Computed values

hybrid DFT (HSE06) run on HfZrV10 (C2/m), -1.6% biaxial strain in the (001) plane finished: V/N = 14.6 A^3/atom
DFT (r2SCAN) run on Pb3O4 (Pbam), +1.5% uniaxial strain along [010] finished: V/N = 17.2 A^3/atom; vs experiment: unstrained Pb3O4 (P42/mbc): volume = 18.20 Å³/atom (293 K, diffraction)
DFT-PBEsol run on MoW2Ru9 (P-3m1) finished: V/N = 13.9 A^3/atom
hybrid DFT (HSE06) run on HfRuIrSi2 (I-4m2) finished: V/N = 15.2 A^3/atom
WC run on RbLiZrF6 (P312) finished: V/N = 17.5 A^3/atom
PET-OMat-S (machine-learned potential) run on vacancy-ordered double perovskite cesium hafnium iodide finished: V/N = 48.1 A^3/atom; vs experiment: volume = 43.46 Å³/atom (diffraction)
hybrid DFT (HSE06) run on Sn3Ge5 (Cm), +3% biaxial strain in the (001) plane finished: V/N = 28.4 A^3/atom
PET-OMat-S (machine-learned potential) run on LiIn2AsS2 (I-4m2) finished: V/N = 25.4 A^3/atom
r²SCAN+SOC run on CaAl2C2 (P-3m1) finished: V/N = 13.0 A^3/atom
mBEEF run on Ba4GeP (P4/mmm) finished: V/N = 40.4 A^3/atom
DFT (r2SCAN) run on TiCuAl (Immm) finished: V/N = 14.5 A^3/atom
r²SCAN+D4 run on CsSiH2 (C2) finished: V/N = 27.1 A^3/atom
DFT-PBEsol run on MgIn3 (Pm-3m) finished: V/N = 23.9 A^3/atom
DFT (LDA) run on Ba2CN2Cl2 (C2/m) finished: V/N = 22.9 A^3/atom
r²SCAN+D3(BJ)+SOC run on LuZrCu2Ga2 (P-6m2) finished: V/N = 16.9 A^3/atom
DFT-PBEsol run on CoSn2 (cobalt distannide) (I4/mcm), -1.5% uniaxial strain along [110] finished: V/N = 17.6 A^3/atom; vs experiment: unstrained CoSn2 (I4/mcm): volume = 18.42 Å³/atom (diffraction)